Calculated properties

| formula | space group | system | observed | functional | remark | result |
|---|---|---|---|---|---|---|
| Pt$_2$Co | P6$_3$mc | - | - | DFT-PBEsol | - | volume 13.8 Å³ per atom |
| Rb$_2$ClF·2H$_2$O | Pmm2 | - | - | DFT-r2SCAN | - | calculated band gap 5.42 eV |
| Rh$_5$Y | P6/mmm | (10$\bar{1}$2)-oriented surface | - | DFT-r2SCAN | - | work function 4.48 eV |
| Ga$_2$Ba$_2$Se$_5$ | Pbca | - | - | r2SCAN+rVV10 | - | bulk modulus 37 GPa |
| AlGa$_2$Cs$_3$Te$_6$ | I4/mcm | - | - | DFT-HSE06 | - | calculated least direct gap 2.04 eV |
| BiSn$_3$La$_8$ON$_2$F | P2$_1$ | (101)-oriented surface | - | DFT-r2SCAN | on (101), with the saddle 0.23 eV below the gas | barrier to splitting gaseous NH3 in r2SCAN 0.00 eV |
| Ti$_2$Ge$_2$SbTe | P4/nmm | - | - | DFT-r2SCAN | - | bulk modulus 52 GPa |
| Sc$_2$Co$_3$Si$_3$O$_{12}$ | Ia$\bar{3}$d | - | - | r2SCAN+U | - | density 4.34 g/cm³; energy above competing phases 75 meV/atom |
| ThSc$_2$CsAsTe$_3$ | R3m | - | - | DFT-r2SCAN | - | shear modulus 26 GPa; Young's modulus 66 GPa |
| TcSnBi$_{14}$As$_8$S$_{12}$ | P3m1 | - | - | r2SCAN+rVV10 | - | largest atomic moment 2.01 μB; magnetisation 0.00 T; lead of parallel spins over the best other order -27 meV per magnetic atom |
| CoNi3Pt2 | P-3m1 | - | - | DFT-r2SCAN | - | volume 12.6 Å³ per atom |
| In$_3$TlAuCs | P4/mmm | - | - | r2SCAN+rVV10 | - | calculated band gap 0.00 eV |
| ilmenite-type MgGeO3 | R-3 | - | - | DD-r2SCANH with spin-orbit coupling | - | excess of the least direct gap over the band gap by DD-r2SCANH 0.13 eV |
| GaZnRu$_2$Sc$_4$ | P4/mmm | (101)-oriented surface | - | DFT-r2SCAN | - | surface energy 1.60 J/m² |
| Sr3Ca9N8 | R-3 | (10-11) surface | - | r2SCAN+U | - | surface energy 0.84 J/m² |
| Zr$_4$Se$_7$S | P3m1 | - | - | DFT-HSE06 | - | calculated least direct gap 1.23 eV; calculated band gap with spin-orbit coupling 0.88 eV |
| TiLa$_{25}$ | P6$_3$/m | - | - | DFT-r2SCAN | - | magnetic moment 0.00 μB per atom |
| AlW$_3$ | Pm$\bar{3}$n | - | - | DFT-r2SCAN | - | bulk modulus 268 GPa |
| ScGe$_2$ | Cmcm | face: (0 1 0) | - | DFT-r2SCAN | with most of the surface rearranged | share of the equilibrium shape on {010} 0.0 % |
| GdAl23GeSi5O48 | P1 | - | - | DFT-r2SCAN | - | bulk modulus 199 GPa |
| LaP$_5$ | P2$_1$/m | - | - | DFT-r2SCAN | - | formation energy -0.69 eV per atom |
| Eu2Mo3O12 | C2/c | - | volume = 13.86 Å³/atom (300 K, diffraction) | r2SCAN+U | - | volume 13.9 Å³ per atom |
| γ-Si$_3$N$_4$ | Fd$\bar{3}$m | hydrogen interstitial defect | - | DFT-r2SCAN | in a cell of 28 atoms | volume that one added H atom takes up 2.5 Å³ |
| MgTlLiNaSbSe$_4$ | P6$_3$mc | - | - | DFT-r2SCAN | - | shear modulus 19 GPa; Young's modulus 49 GPa |
| TcIn$_{22}$Sc$_8$MgS$_{48}$ | R3 | - | - | DFT-r2SCAN | - | calculated band gap 1.37 eV |
| Ca2ZnGe2O7 | P-421m | - | - | DFT-r2SCAN | - | formation energy -2.36 eV per atom |
| scheelite-type ReRbO$_4$ | - | - | - | DFT-r2SCAN | - | volume 18.8 Å³ per atom |
| Ir$_7$Ti | Fm$\bar{3}$m | (110)-oriented surface | - | DFT-r2SCAN | - | work function 4.81 eV |
| AgHg2GaS4 | I-42m | - | - | an optimally tuned hybrid (PBE-based, with a spin-orbit correction) | - | calculated excess of the least direct gap over the band gap, by the optimally tuned hybrid 0.00 eV |
| Ga$_6$In$_8$O$_{21}$ | P6$_3$/m | - | - | DFT-r2SCAN | - | shear modulus 78 GPa; Young's modulus 207 GPa |
| AlGeP | P3m1 | - | - | DD-r2SCANH with spin-orbit coupling | - | calculated band gap 1.32 eV |
| CrLaSi$_2$ | Cmcm | (150)-oriented surface | - | DFT-r2SCAN | - | surface energy 1.14 J/m² |